Computed values

YMoSe₃ (P3m1); PBE+D3(BJ); volume 26 A^3/atom
ordered Ga₀.₅Al₀.₅As₀.₅P₀.₅ (Pmm2); PET-OMat-S+D3(BJ) (machine-learned potential); volume 21 A^3/atom
MoSn2S6 (C2/m), +1% uniaxial strain along [100]; rev-vdW-DF2; volume 22 A^3/atom
Mg₂GeZn₂O₅ (R3m); MACE-MPA-0 (machine-learned potential); volume 13 A^3/atom
NbPtS₄ (C2/m); vdW-DF2; volume 22 A^3/atom
CdZnS2 (P3m1); PBEsol; volume 22 A^3/atom
Ag; PBE; volume 18 A^3/atom; vs lab value: volume 17.06 Å³/atom (diffraction)
ScCo6Sn4Ge2 (P6/mmm); PBE; volume 15 A^3/atom
ZnTiO₃ (Pm3̄m); PBE; volume 11 A^3/atom
AuBiNb2O6 (Pmm2); PET-MAD-S 1.6 (machine-learned potential); volume 13 A^3/atom
BaSnO2 (P4mm); r2SCAN; volume 19 A^3/atom
Eu2STe (P4/mmm), +2% uniaxial strain along [001]; PBE; volume 31 A^3/atom
YHf₂Ta (Pmm2); PBE; volume 23 A^3/atom
Cu₃PS₄ (Pm); PBEsol; volume 17 A^3/atom; vs lab value: Cu3PS4 (Pmn21): volume 17.52 Å³/atom (diffraction)
zinc-blende CuCl (F4̄3m), -1.5% equibiaxial strain in (110); GFN1-xTB (tight binding); volume 21 A^3/atom; vs lab value: unstrained CuCl (F-43m): volume 19.90 Å³/atom (diffraction)
Cs₂CdSe₂O₆ (R3̄m), +0.75% equibiaxial strain in (101̄0); LDA; volume 18 A^3/atom; vs lab value: unstrained Cs2CdSe2O6 (R-3m): volume 18.52 Å³/atom (298 K, diffraction)